compound  space group  case  theory  remark  result  lab value
Zn₂AgAu₃  P4/mmm  -  AM05  -  density of states N(E) averaged over approximately EF ± 0.4 eV 0.259 states/eV per atom  -
TlNaSe₂  R3m  -  PET-OMat-S (machine-learned potential)  -  lowest optical phonon frequency at Γ (imaginary shown as negative) 44.20 1/cm  -
MgGeS₂  P6₃mc  -  HSE06  -  calculated lowest direct band-gap energy E_dir 2.852 eV  -
AuRb₃C₄N₄  R3c  -  r2SCAN+SOC  -  effective mass of electrons 2.28 m0  -
Ti3Ta2NbFe3Ru3  Cmm2  -  PET-OMat-S (machine-learned potential)  -  atomic volume 14.6 Å³/atom  -
YAsTe  P4/nmm  at a pressure of 3 GPa  PBEsol  -  atomic volume 23.2 Å³/atom  -
VMoSb4  Cm  -  AM05  -  formation energy -0.06 eV/atom  -
VO  P4/nmm  -  PBEsol  -  unit-cell parameter a 2.797 Å; lattice parameter c 4.436 Å; crystal density 6.405 g/cc; average nearest-neighbor distance 2.037 Å  VO (Fm-3m): density = 5.758 g/cm³
MnP-type nickel germanide  -  [001] axis strained uniaxially by -2%  r2SCAN  without LO-TO splitting  highest optical phonon frequency at Γ 281 1/cm  -
MgPt2Si2  C2/m  -  rev-vdW-DF2  -  density of states N(E) averaged over approximately EF ± 0.2 eV 0.290 states/eV per atom  -
Heusler Co2MnGa  Fm-3m  +1% biaxial strain in the (111) plane  vdW-DF-cx  -  total magnetic moment per atom 1.02 Bohr magnetons per atom  unstrained Co2MnGa (L21 full Heusler, Fm-3m): saturation moment per atom = 1 μB (single crystal, SQUID magnetometry)
Al₄CdCa  F4̄3m  -  mBEEF  -  density of states N(E) averaged over approximately EF ± 0.2 eV 0.455 states/eV per atom  -
In₂SrH₂  P3̄m1  -  revTPSS  -  density of states N(E) averaged over approximately EF ± 0.2 eV 0.056 states/eV per atom  -
InPt₂Mg  P4/mmm  -  PET-MAD-S 1.6 (machine-learned potential)  without LO-TO splitting  highest optical phonon frequency at Γ 316 1/cm  -
ordered Hf₀.₅Ti₀.₅Zn  P4/mmm  -  LDA  -  calculated band-gap energy 0.00 eV  -
Hf₂TaZr  Fm3̄m  -  r2SCAN  -  crystal density 12.42 g/cc; average nearest-neighbor distance 3.012 Å; unit-cell parameter a 6.955 Å; mean Hf-site bond distance (CN = 8) 3.012 Å  -
GaAlSrB₂O₇  R3  -  r2SCAN  -  highest phonon frequency at q = 0 for the cell used in the calculation 1286 1/cm  -
CuZn2GaTe4  I-42m  +0.8% biaxial strain in the (100) plane  PBEsol  -  E_strained − E_unstrained 0.746 meV atom⁻¹; average of the two in-plane principal stresses (tension taken as positive) 0.543 GPa  -
In2BC2  I4/mmm  -  PET-OMat-S (machine-learned potential)  -  lowest optical phonon frequency at Γ (imaginary shown as negative) 96.43 1/cm  -
Pt₃PdCo₄  I4/mmm  -  r2SCAN  -  density of states N(E) averaged over approximately EF ± 0.2 eV 0.783 states/eV per atom; degree of spin polarisation around EF -65.07 %; largest on-site spin moment 2.192 μB  -
Sc₂SiTe  R3̄m  biaxial ε∥ = -1%, (101̄0) plane  HSE06  -  density of states N(E) averaged over approximately EF ± 0.2 eV 0.119 states/eV per atom; E_strained − E_unstrained 2.010 meV atom⁻¹; average of the two in-plane principal stresses (tension taken as positive) -1.407 GPa  -
TaFeNiAl  I-4m2  -  PBEsol+DMFT  -  largest paramagnetic-state d-shell local moment at long times 0.664 μB; maximum short-time (τ = 0) d-shell moment 1.778 μB; quasiparticle mass enhancement factor m*/mb 1.677  -
AuPt₂  Immm  -  r2SCAN  -  density of states N(E) averaged over approximately EF ± 0.2 eV 1.274 states/eV per atom; mean Fermi speed 3.606 10⁵ m/s; unscreened plasma energy averaged over polarisation directions 6.708 eV; direction-averaged ρλ 6.094 10⁻¹⁶ Ω m²  -
ordered InP₀.₄As₀.₂Sb₀.₄  R3m  -  MACE-MPA-0 (machine-learned potential)  -  formation energy -0.15 eV/atom  -
NbHfN₂  P6̄m2  (1+1) SL  rVV10  -  density of states N(E) averaged over approximately EF ± 0.4 eV 0.375 states/eV per atom  -
Ba5SrS2Se4  C2/m  -  HISS  doubtful  effective mass of electrons 0.41 m0  -
In₃CuCo  P3m1  biaxial ε∥ = +2%, (112̄0) plane  PBEsol  -  atomic volume 18.2 Å³/atom  -
ordered Pt₂Ge₀.₅Si₀.₅  P4/mmm  -  r2SCAN  -  elastic tensor component C33 244.8 GPa; elastic tensor component C44 53.93 GPa; Poisson's ratio (Hill) 0.358; polycrystalline longitudinal sound velocity 4.412 km/s; S-wave velocity of the polycrystalline material 2.074 km/s; θD from elastic constants 275.4 K  -
TlSbF₄  C2  biaxial ε∥ = +2%, (001) plane  HSE06  -  atomic volume 22.4 Å³/atom  unstrained TlSbF4 (P21/c): volume = 18.04 Å³/atom (diffraction)
ordered Ta₀.₅Nb₀.₅Co₂B₂  Cmmm  -  r2SCAN+rVV10  -  formation energy -0.52 eV/atom  -
rhombohedral boron nitride  -  -  r2SCAN+rVV10  -  calculated band-gap energy 4.61 eV  optical gap = 5.95 eV (3-layer polytype, 8 K, micro-photoluminescence)
Ca₂MgF₆  P3̄1m  -  r2SCAN  -  static dielectric constant κ 6.6  -